barium triselenide in P21212, orthorhombic | HSE06 | calculated minimum direct band gap 1.32 eV | bandgap calculated with spin–orbit coupling (SOC) 1.16 eV; vs experiment: BaSe3 (P-421m): smallest direct gap = 1.7 eV (powder, optical absorption edge), band gap = 1.6 eV (powder, optical absorption edge)